First-principles data

According to r²SCAN, Ni$_{4}$VLi$_{5}$O$_{10}$ (R$\bar{3}$m) has a magnetization M of 0.30 Bohr magnetons per atom.
At the GGA-PBE level, Ni4SiAs8 (I41/a) shows a magnetization M of 0.00 Bohr magnetons per atom.
At the GGA-PBEsol level, K2MnF4 (I4/mmm) (+1% biaxial strain in the (001) plane) shows a magnetization M of 0.00 Bohr magnetons per atom.
At the GGA-PBEsol level, VLi$_{4}$O$_{4}$ (I$\bar{4}$) shows a magnetization M of 0.11 Bohr magnetons per atom.
According to r²SCAN, manganese selenide (Pmc2$_{1}$) has a magnetization M of 0.00 Bohr magnetons per atom.
At the GGA-PBEsol level, Pt$_{3}$Co$_{3}$Mn$_{2}$ (Pmm2) shows a magnetization M of 1.32 Bohr magnetons per atom.
At the GGA-PBEsol level, a nanosheet of vanadium(III) oxychloride (biaxial strain ε$_{∥}$ = -2.4%) shows a magnetization M of 0.67 Bohr magnetons per atom.
According to r²SCAN, Ni$_{3}$Pt$_{3}$FeMn (P$\bar{4}$m2) has a magnetization M of 1.31 Bohr magnetons per atom.
At the GGA-PBEsol level, CoBaSO (Cmcm) (uniaxial [010] strain of +2.25%, laterally clamped) shows a magnetization M of 0.72 Bohr magnetons per atom.
According to LAK, ordered LiFeP$_{0.5}$As$_{0.5}$ (P4mm) (spins antiparallel between neighbouring (001) planes) has a magnetization M of 0.00 Bohr magnetons per atom.
At the PW91 level, Fe$_{4}$CdP$_{4}$S (I4/mmm) shows a magnetization M of 0.41 Bohr magnetons per atom.
At the SCAN level, ilmenite-type manganese metagermanate shows a magnetization M of 0.00 Bohr magnetons per atom.
At the GGA-PBEsol level, NiPtFe$_{2}$ (Cmmm) (-2% [001] uniaxial strain) shows a magnetization M of 1.63 Bohr magnetons per atom.
At the GGA-PBEsol level, FeCoNi (Imm2) shows a magnetization M of 1.58 Bohr magnetons per atom. As measured, Fe0.3333Co0.3333Ni0.3333 (alloy, Fm-3m) has a saturation moment per atom of 1.7 μB (5 K, SQUID magnetometry).
According to revPBE, SnNiTl$_{2}$Te$_{4}$ (I$\bar{4}$2m) has a magnetization M of 0.10 Bohr magnetons per atom.
According to LAK, CoAg2Al2 (R-3m) (spins alternating (11-20) planes) has a magnetization M of 0.00 Bohr magnetons per atom.
According to DFT-LDA, alpha′-CoFe has a magnetization M of 2.16 Bohr magnetons per atom. In experiments on it, the saturation moment per atom is 2.4 μB (nearly complete atomic order).
At the DFT-LDA level, Fe3Co2Ni7 (Amm2) shows a magnetization M of 1.28 Bohr magnetons per atom.
According to GGA-PBE, Mn$_{2}$ZnTe$_{4}$ (Fd$\bar{3}$m) (ε$_{biax}$ = +0.8% in the (110) plane) has a magnetization M of 1.12 Bohr magnetons per atom.
At the r²SCAN level, rubidium potassium iron oxide (Rb2KFe2O4) (Cmcm) shows a magnetization M of 0.11 Bohr magnetons per atom.
According to r²SCAN, V$_{2}$MnNa$_{6}$F$_{18}$ (P1) has a magnetization M of 0.18 Bohr magnetons per atom.
At the GGA-PBEsol level, Pt$_{3}$Co$_{3}$Fe$_{2}$ (P4mm) shows a magnetization M of 1.46 Bohr magnetons per atom.
According to WC, B2 NiMn (Pm-3m) (+1.5% shear strain between [001] and [110]) has a magnetization M of 2.17 Bohr magnetons per atom.
At the r²SCAN level, SbFeO$_{2}$F$_{2}$ (C2/c) (ε$_{biax}$ = -1% in the (100) plane) shows a magnetization M of 0.00 Bohr magnetons per atom.
According to r²SCAN, copper stannate (R32) has a magnetization M of 0.20 Bohr magnetons per atom.
According to GGA-PBE, LuFe5Al7 (Imm2) has a magnetization M of 0.64 Bohr magnetons per atom.
At the DFT-LDA level, Mn2NiGaN (P4/mmm) shows a magnetization M of 0.59 Bohr magnetons per atom.
At the GGA-PBEsol level, Mn3WP2As2 (Pm) (+2.4% biaxial strain in the (001) plane) shows a magnetization M of 0.71 Bohr magnetons per atom.
At the GGA-PBEsol level, Pt$_{2}$CoFe (Cmmm) (shear strain of +3% between the [001] and [010] directions) shows a magnetization M of 1.39 Bohr magnetons per atom.
According to r²SCAN, double perovskite MoMnBa$_{2}$O$_{6}$ has a magnetization M of 0.50 Bohr magnetons per atom.
According to PBE+D2, SbVSe4 (P-6m2) (+2% biaxial strain in the (0001) plane) has a magnetization M of 0.15 Bohr magnetons per atom.
At the HSE level, WVS4 (P-6m2) (at the lattice parameters of WMoS4) shows a magnetization M of 0.17 Bohr magnetons per atom.